{"compound": "trigonal SnAlBaH", "space_group": "P3m1", "method": "r2SCAN meta-GGA", "volume per atom [Å^3/atom]": 24.5}
{"compound": "Sr2RuGa", "space_group": "R3m", "system": "-1.5% biaxial strain in the (0001) plane", "method": "MS-PBEl", "volume per atom [Å^3/atom]": 32.6}
{"compound": "YGa4AlN6", "space_group": "P3m1", "method": "vdW-DF3-opt1", "volume per atom [Å^3/atom]": 12.3}
{"compound": "monoclinic Ag3As11", "space_group": "Cm", "system": "+1% biaxial strain in the (001) plane", "method": "MACE-MPA-0 (machine-learned potential)", "volume per atom [Å^3/atom]": 26.0}
{"compound": "Sn5STe4", "space_group": "R-3m", "method": "r2SCAN meta-GGA", "volume per atom [Å^3/atom]": 30.6}
{"compound": "TaNbMo6", "space_group": "P4/mmm", "method": "HISS", "volume per atom [Å^3/atom]": 15.8}
{"compound": "rock-salt scandium monoselenide", "system": "-1% biaxial strain in the (001) plane", "experimental value": "unstrained ScSe (Fm-3m): volume = 20.09 Å³/atom (diffraction)", "method": "DFT-LDA", "volume per atom [Å^3/atom]": 18.8}
{"compound": "orthorhombic cadmium diphosphide", "system": "-1% uniaxial strain along [010]", "experimental value": "unstrained CdP2 (Pna21): volume = 23.07 Å³/atom (diffraction)", "method": "PBEsol+D3", "volume per atom [Å^3/atom]": 22.1}